Computed values

compound, symmetry, case, functional, remark, volume [Å³/atom], measured
Nb, -, -1% strain applied along the [001] axis, DFT (PBEsol), -, 18, unstrained Nb (Im-3m): volume 18.07 Å³/atom (diffraction)
rock-salt ScP, -, -, sX-LDA, -, 18, volume 18.74 Å³/atom (diffraction)
Al3CoRu2, "Cmmm, No. 65", -, DFT (PBEsol), -, 13, -
BaSrNH, Cm, -, PET-MAD-S 1.6+D3(BJ) (machine-learned potential), -, 21, -
SnCdPb2Se2S2, "Pm, No. 6", +0.8% equibiaxial strain in (100), MACE-MPA-0 (machine-learned potential), -, 27, -
Pb7La3, "Cmmm, No. 65", -, r2SCAN meta-GGA, -, 31, -
SnHgSr2, "P4/mmm, No. 123", P4/mmm atomic arrangement with 33% mixed pairs, DFT (PBEsol), -, 31, -
FeYSr2O6, "Fm-3m, No. 225", -, PBEsol+U, -, 13, -
CaAl2, R-3m, -, DFT (PBEsol), -, 24, CaAl2 (Fd-3m): volume 21.49 Å³/atom (diffraction)
Nb2CrRh, P4/mmm, -, PET-OMat-S (machine-learned potential), -, 16, -
C4Cl3CoO4Sn, "R3, No. 146", -, LDA+U, -, 17, -
ordered PbSe0.8Te0.2, "P3m1, No. 156", -, PET-OMat-S (machine-learned potential), -, 39, -
C20H14N2, "P-1, No. 2", under 1 GPa pressure, rVV10, -, 8, "C20H14N2 (P-1) at ambient pressure: volume 9.28 Å³/atom (296 K, diffraction)"
MnNi2Al4, R-3m, -, DFT (PBEsol), -, 13, -
Sc3Au2Hg, P4/mmm, -, HSE06 hybrid DFT, -, 20, -
AgNi2InSb, P3m1, -, r²SCAN+rVV10, -, 17, -
tetragonal CHN, "I4mm, No. 107", under 2 GPa pressure, r²SCAN+D3(BJ), -, 11, -
Cu5Au5Sn2, P2, at 7.5 GPa, r2SCAN meta-GGA, -, 15, -
C3Cl3N3, "C2/c, No. 15", -, rVV10, -, 17, C3Cl3N3 (Pmmn): volume 21.63 Å³/atom (diffraction)
PdSe5, "C2/m, No. 12", -, r2SCAN meta-GGA, doubtful: it relaxed to a cell whose proportions differ from the given one's by over 8%, 24, -
CoPt2PdSi4, Pm, -, r2SCAN meta-GGA, -, 14, -
Cd3BiCl3, Pm, -, DFT (PBEsol), "doubtful: the cells may differ in a second way, such as a distortion that only some of them made, so their differences needn't come from the stated change", 31, -
SnSe2, "P21/c, No. 14", -, r²SCAN+D3(BJ), -, 31, SnSe2 (P-3m1): volume 25.64 Å³/atom (diffraction)
PdPtSi2, "P21/m, No. 11", +3.6% equibiaxial strain in (010), PET-OMAD-S (machine-learned potential), -, 15, -